Li₂MgSnSe₄ in I4̄ | DD-r2SCANH | calculated smallest direct gap: 3.492 eV; vs measured: Li2MgSnSe4 (orthorhombic diamond-like, Pmn21): band gap = 2.62 eV (powder, 300 K, UV-vis-NIR diffuse reflectance)
W₂P₃ in P6̄m2 | DFT-PBEsol | elastic constant C33: 458.5 GPa | elastic constant C44: 96.16 GPa | Drude plasma energy (mean over directions): 3.228 eV | Drude plasma energy (in the basal plane): 3.595 eV | Drude plasma energy (along c): 2.324 eV | resistivity times mean free path, ρλ (mean over directions): 23.82 10⁻¹⁶ Ω m²
Ta3Nb2Mo in Cmmm | DFT-PBEsol | longitudinal speed of sound in a polycrystal: 4.609 km/s | transverse speed of sound in a polycrystal: 2.040 km/s | elastic Debye temperature: 265.8 K
AlBP₂ in P3m1, P = 10 GPa | DFT (r2SCAN) | volume: 15 Å³/atom
Ti₃N₂ in R3̄c | DFT-PBEsol | volume: 11 Å³/atom
Sc₂HfZrTi₄Sb₄ in Amm2 | hybrid DFT (HSE06) | calculated band gap: 0.0 eV
KPO3 in R3m | DFT-PBEsol | hole mass (harmonic mean over directions): 2.924 m_e | shear modulus (Hill average): 5.04 GPa | Young's modulus (Hill average): 13.40 GPa | elastic constant C11: 37.51 GPa | elastic constant C12: 9.99 GPa
Ni₃S in Cmcm | vdW-DF-cx | calculated band gap: 0.0 eV
2H-gallium arsenide, -1.5% biaxial strain parallel to (112̄0) | Tersoff (force field) (remark: without LO-TO splitting) | top optical phonon: 358 cm-1; vs measured: GaAs (P63mc): highest zone-centre phonon = 267 cm⁻¹ (nanostructure, Raman scattering at room temperature)
SrTe₃ in P4/mbm | hybrid DFT (HSE06) (remark: doubtful: the cell's symmetry or starting geometry may have kept it from a lower structure) | energy of formation: -0.9 eV/atom
4H-silicon carbide, -2.4% biaxial strain parallel to (0001) | hybrid DFT (HSE06) | calculated band gap: 3.0 eV; vs measured: unstrained SiC (4H, P63mc): band gap = 3.26 eV (indirect)
Ti₂Nb₂C₃N in Cmmm | AM05 | density of states within about 0.2 eV of the Fermi level: 0.331 states/eV per atom
Ba₂CoAuN in P4/mmm | DFT (LDA) | density of states within about 0.2 eV of the Fermi level: 0.428 states/eV per atom
KLiO in P4/nmm | PET-OMat-S (machine-learned potential) | volume: 14 Å³/atom
MgScSe₂ in R3̄m | DFT (r2SCAN) | lattice constant a: 3.809 Å | lattice constant c: 19.56 Å | density: 4.606 g/cm³ | mean distance to the nearest neighbour: 2.726 Å
cadmium cyanamide in R3̄m, +1% biaxial strain parallel to (0001) | r2SCAN+D3(BJ)-ATM | lowest optical phonon at the zone centre (negative if imaginary): 194.2 cm⁻¹ | mean electronic relative permittivity: 4.136 | long-wavelength refractive index (mean over directions): 2.034 | birefringence (extraordinary less ordinary index): 0.643